Volume: theory against experiment

### CsGdZnSe3 (Cmcm)
| source | value | notes |
|---|---|---|
| PBE | 31.81 Å³/atom | calculated |
| PBE+U | 31.95 Å³/atom | calculated |
| r2SCAN+rVV10 | 30.06 Å³/atom | calculated |
| measured | 30.14 Å³/atom | 153 K, diffraction |

### Li2MoF6 (P42/mnm)
| source | value | notes |
|---|---|---|
| PBE | 11.71 Å³/atom | calculated |
| PET-OMat-S+D3(BJ) (machine-learned potential) | 11.32 Å³/atom | calculated |
| measured | 11.21 Å³/atom | diffraction |

### CuC3N7H2 (P21/c)
| source | value | notes |
|---|---|---|
| r2SCAN+rVV10 | 9.85 Å³/atom | calculated |
| measured | 10.47 Å³/atom | 296 K, diffraction |

### α-Cu2As2O7
| source | value | notes |
|---|---|---|
| r²SCAN | 12.58 Å³/atom | calculated |
| r2SCAN+U | 12.53 Å³/atom | calculated |
| measured | 12.40 Å³/atom | 293 K, diffraction |

### FeCl2 (R-3m)
| source | value | notes |
|---|---|---|
| optB88-vdW | 20.97 Å³/atom | calculated |
| LDA | 18.74 Å³/atom | calculated |
| r2SCAN+rVV10 | 20.57 Å³/atom | calculated |
| rev-vdW-DF2 | 20.33 Å³/atom | calculated |
| vdW-DF2 | 22.9 Å³/atom | calculated |
| measured | 21.91 Å³/atom | diffraction |

### K2SeBr6 (Fm-3m)
| source | value | notes |
|---|---|---|
| PBEsol | 30.8 Å³/atom | calculated |
| PBE | 33.93 Å³/atom | calculated |
| LDA | 28.56 Å³/atom | calculated |
| r²SCAN | 32.07 Å³/atom | calculated |
| SevenNet-0 (machine-learned potential) | 34.05 Å³/atom | calculated |
| measured | 30.91 Å³/atom | diffraction |

### NiSO4 (Cmcm)
| source | value | notes |
|---|---|---|
| PBEsol | 10.5 Å³/atom | calculated |
| PBE | 11.12 Å³/atom | calculated |
| revPBE | 11.56 Å³/atom | calculated |
| PBE0 | 10.82 Å³/atom | calculated |
| LDA | 9.99 Å³/atom | calculated |
| measured | 10.68 Å³/atom | diffraction |

### K3Ge2Nb3O13 (P-62m)
| source | value | notes |
|---|---|---|
| r²SCAN | 13.77 Å³/atom | calculated |
| measured | 14.14 Å³/atom | diffraction |

### C3H2AgN3O2 (P21/c)
| source | value | notes |
|---|---|---|
| r2SCAN+rVV10 | 11.01 Å³/atom | calculated |
| measured | 11.56 Å³/atom | 120 K, diffraction |

### SiO2 (Cmc21)
| source | value | notes |
|---|---|---|
| r2SCAN+rVV10 | 16.69 Å³/atom | calculated |
| r²SCAN | 17.07 Å³/atom | calculated |
| measured | 16.90 Å³/atom | 150 K, diffraction |

### CsPrP4O12 (P21)
| source | value | notes |
|---|---|---|
| r²SCAN | 16.22 Å³/atom | calculated |
| measured | 15.87 Å³/atom | diffraction |

### YAuIn (P-62m)
| source | value | notes |
|---|---|---|
| OFR2 | 22.24 Å³/atom | calculated |
| r²SCAN | 22.78 Å³/atom | calculated |
| PBEsol | 22.18 Å³/atom | calculated |
| PBE | 23.22 Å³/atom | calculated |
| HSE06 | 22.87 Å³/atom | calculated |
| measured | 22.24 Å³/atom | diffraction |